Simulation summary

According to GGA-PBE, SnGeSe2 [R-3m] (+1.2% biaxial strain in the (0001) plane) has a volume of 25.5 Å³/atom.
At the HSE06@PBE level, an isolated sheet of Ga4TeSSe2 shows a calculated smallest direct gap of 2.229 eV.
At the MACE-MPA-0 (machine-learned potential) level, HGaO2 [Pnnm, no. 58] shows a volume of 8.0 Å³/atom. Experiment gives HGaO2 (Pnma) a volume of 8.19 Å³/atom (diffraction).
At the rev-vdW-DF2 level, InBN2 [P-6m2] (remark: doubtful) shows a lattice constant c of 6.315 Å.
According to r²SCAN, delta-AuSn has a volume of 22.9 Å³/atom. Experimentally, it has a volume of 22.35 Å³/atom (diffraction).
At the revPBE level, LiCd [Pm-3m] shows a density of states within about 0.2 eV of the Fermi level of 0.336 states/eV per atom and a mean Fermi velocity of 10.96 10⁵ m/s.
According to GGA-PBEsol, BaSrZr2O6 [Amm2] (-1.5% biaxial strain in the (100) plane) has a mean electron mass of 0.48 m_e.
At the r²SCAN level, CdZn9 [Amm2] (-1.5% biaxial strain in the (001) plane) shows a volume of 15.0 Å³/atom.
At the SevenNet-0+D3(BJ) (machine-learned potential) level, aluminum monoxycarbide (Al2CO) [P-6m2, no. 187] (under 3 GPa) shows a volume of 10.3 Å³/atom.
At the GGA-PBE level, La3Mn2Co7Ga6 [Cmmm, no. 65] shows a net moment of 0.42 μB/atom.
At the PW91 level, antifluorite magnesium plumbide (ε_[001] = +1.5%, uniaxial) shows a volume of 27.9 Å³/atom. As measured, unstrained Mg2Pb (Fm-3m) has a volume of 26.38 Å³/atom (293 K, diffraction).
According to AM05, Ni2In3Al [Cmmm, no. 65] has a density of states within about 0.4 eV of the Fermi level of 0.462 states/eV per atom.
At the HSE06 level, an isolated sheet of Ge3S2Se4 (remark: doubtful) shows an electron affinity of 5.39 eV.
At the GGA-PBEsol level, MnZn2O3 [Cm, no. 8] (lattice parameters set to CoZn2O3 values) shows a net moment of 0.00 μB/atom.
At the GGA-PBEsol level, ScBi2FeO6 [R3, no. 146] (under uniaxial strain of +1.5% in the [0001] direction, other dimensions fixed) (remark: not the ground state) shows a mean distance to the nearest neighbour of 2.054 Å, a shortest distance from Fe to its first shell of neighbours of 1.952 Å and a longest distance from Fe to its first shell of neighbours of 2.163 Å.
At the PET-MAD-S 1.6+D3(BJ) (machine-learned potential) level, cubic perovskite barium titanate shows a volume of 12.6 Å³/atom. Measurements on it find a volume of 12.87 Å³/atom (diffraction).